DFT results

K2CeCu2S4 (space group C2/m) / GGA-PBEsol / computed lowest direct band-gap energy E_dir 0.418 eV
monoclinic C4Se6 (space group No. 14) / HSE06+D3(BJ) / computed lowest direct band-gap energy E_dir 1.831 eV
monoclinic B8N2AsP3Sb2 (space group No. 5) / GW (G0W0@HSE06) / computed lowest direct band-gap energy E_dir 2.163 eV / median optical excitation energy 6.280 eV
trigonal Mg3Hg3Se4Te2 (space group No. 156) / HSE / computed lowest direct band-gap energy E_dir 0.371 eV
monoclinic ordered BiSn0.5Ge0.5SbTe4 (space group No. 6) / LDA / computed lowest direct band-gap energy E_dir 0.421 eV
monoclinic C14H8Se2 (space group No. 14) / HLE16 / computed lowest direct band-gap energy E_dir 2.571 eV
monoclinic AgGaSe2O8 (space group No. 12), under uniaxial strain of +1.2% in the [001] direction / LDA / computed lowest direct band-gap energy E_dir 1.471 eV
trigonal KNiO6I (space group No. 149), under uniaxial strain of +2.4% in the [0001] direction / HSE / computed lowest direct band-gap energy E_dir 3.269 eV / E_strain 1.401 meV/atom / uniaxial stress (tension positive) 1.338 GPa
Y2O2Te (space group I4/mmm), on the lattice of U2O2Te / HISS / computed lowest direct band-gap energy E_dir 3.479 eV
monoclinic SnGe2S3 (space group No. 11) / HSE / computed lowest direct band-gap energy E_dir 0.852 eV
trigonal ordered Hg0.25Zn0.75S (space group No. 156), (0001) biaxial strain, ε∥ = +2%, ε⊥ = 0 / evGW0@r2SCAN / computed lowest direct band-gap energy E_dir 1.980 eV
orthorhombic ordered SnSe0.5Te0.5 (space group No. 31), under uniaxial strain of +0.8% in the [100] direction / HSE / computed lowest direct band-gap energy E_dir 1.138 eV
triclinic ordered InAl0.5Ga0.5Se3 (space group No. 1), under uniaxial strain of +2.25% in the [001] direction / BEEF-vdW / computed lowest direct band-gap energy E_dir 1.136 eV
orthorhombic SnPb2TeO4Br2 (space group No. 38), (100) biaxial strain, ε∥ = +2.4%, ε⊥ = 0 / MS-PBEl / computed lowest direct band-gap energy E_dir 1.765 eV
monoclinic Hg4Cd2SeTe5 (space group No. 8) / HSE / computed lowest direct band-gap energy E_dir 0.317 eV
monoclinic HfAl2F8 (space group No. 12) / evGW@r2SCAN / computed lowest direct band-gap energy E_dir 7.678 eV
Sn2Pb2SSe3 (space group P3m1), at 3 GPa / TASK / computed lowest direct band-gap energy E_dir 1.237 eV
rhombohedral SrSnTi2O6 (space group No. 146) / HSE / computed lowest direct band-gap energy E_dir 3.437 eV / harmonic average of the effective mass of holes over crystal directions 0.863 m_0
BaIn2O4 (space group I4/mmm), on the lattice of SrIn2O4 / LDA / computed lowest direct band-gap energy E_dir 1.070 eV; vs observed: unstrained BaIn2O4 (monoclinic, P21/c): band gap 2.8 eV (powder, diffuse reflectance)
orthorhombic PbCdSe2 (space group No. 26) / LDA / computed lowest direct band-gap energy E_dir 1.588 eV
rhombohedral Si3H12AlN (space group No. 160) / revPBE0 / computed lowest direct band-gap energy E_dir 6.397 eV
Cd3ZnS4 (space group R-3m), at 8 GPa / GW (G0W0@r2SCAN) / computed lowest direct band-gap energy E_dir 1.107 eV / median optical excitation energy 5.909 eV
rhombohedral PbZrO3 (space group No. 148), under uniaxial strain of +0.5% in the [0001] direction / HSE (remark: doubtful: it relaxed to a cell whose proportions differ from the given one's by over 8%) / computed lowest direct band-gap energy E_dir 4.896 eV / harmonic average of the effective mass of holes over crystal directions 0.679 m_0 / E_strain 0.412 meV/atom / uniaxial stress (tension positive) 0.065 GPa
triclinic C14H10N4O4 (space group No. 2), external pressure of 0.5 GPa / rVV10 / computed lowest direct band-gap energy E_dir 2.477 eV
C14H10 (space group P21) / MVS / computed lowest direct band-gap energy E_dir 3.172 eV
rhombohedral AgNCO (space group No. 160), using the NaNCO cell parameters / DD-RSH-CAM / computed lowest direct band-gap energy E_dir 5.221 eV
trigonal ordered Na0.5Li0.5VS2 (space group No. 164), using the NaLiTa2S4 cell parameters / GGA-PBEsol / computed lowest direct band-gap energy E_dir 0.727 eV
tetragonal Li10Zn4O9 (space group No. 137), (001) biaxial strain, ε∥ = +1.5%, ε⊥ = 0 / HSE / computed lowest direct band-gap energy E_dir 4.037 eV / harmonic average of the effective mass of holes over crystal directions 1.885 m_0 / E_strain 3.206 meV/atom / mean in-plane stress σ∥ (positive = tensile) 3.527 GPa
ZrSnSSe3, atomically thin sheet, uniaxially strained in-plane by -1%, normal to a shortest lattice vector / HSE / computed lowest direct band-gap energy E_dir 1.261 eV
As2Se3, sheet, +1.2% biaxial strain in its plane / HSE06@PBE / computed lowest direct band-gap energy E_dir 1.328 eV
trigonal ordered Ge0.2Si0.8C (space group No. 156) / GFN1-xTB (tight binding) / computed lowest direct band-gap energy E_dir 3.103 eV
NaScS2 (space group R-3m), +1.5% uniaxial strain along [11-20] / GW (G0W0@HSE06) / computed lowest direct band-gap energy E_dir 4.687 eV